AgF6FeNa2 in P21/c | r2SCAN | formation enthalpy: -2.5 eV per atom
AlCu4F15K4 in P-1 | r2SCAN | formation enthalpy: -2.6 eV per atom
SrO2 (strontium dioxide) in I4/mmm | HSE06 | formation enthalpy: -1.9 eV per atom [measured: formation enthalpy = -633.4 kJ/mol, or -2.188 eV/atom (298 K)]
Pb2Sb2Te3Tl2 in P-3m1, spin polarization neglected | r²SCAN+rVV10 | formation enthalpy: -0.3 eV per atom
LiNiO6Sr2 in R-3m | r²SCAN+U | formation enthalpy: -1.7 eV per atom
Ba2Br2ClTe in I4/mmm | PBE | formation enthalpy: -2.0 eV per atom
B4CrU in Pbam | r2SCAN | formation enthalpy: -0.6 eV per atom
SnSr2 in Pnma | HSE06 | formation enthalpy: -0.7 eV per atom
TlFeS2 in Ima2 | r2SCAN | formation enthalpy: -0.6 eV per atom
Cs3Bi2Cl9 (cesium nonachlorodibismuthate) in R3m | r²SCAN+rVV10 | formation enthalpy: -1.8 eV per atom
Ag2AuCsTe2 in P1 | rev-vdW-DF2 | formation enthalpy: -0.4 eV per atom
FeO (iron monoxide) in Amm2 | r²SCAN+U | formation enthalpy: -1.3 eV per atom [measured: FeO (wüstite, Fm-3m): formation enthalpy = -272 kJ/mol (298.15 K, actual composition about Fe0.95O)]
Na3AuS2 in R-3c | r²SCAN+rVV10 | formation enthalpy: -1.0 eV per atom
Mn2O3Zn in Imm2 | r2SCAN | formation enthalpy: -1.8 eV per atom
tetragonal YOCl in P4/nmm | r²SCAN+D4 | formation enthalpy: -3.5 eV per atom [measured: formation enthalpy = -1005 kJ/mol, or -3.472 eV/atom (powder, 298 K, solution calorimetry in 4 N HCl)]
AgGaCl4 (silver tetrachlorogallate) in P-1 | rev-vdW-DF2 | formation enthalpy: -1.0 eV per atom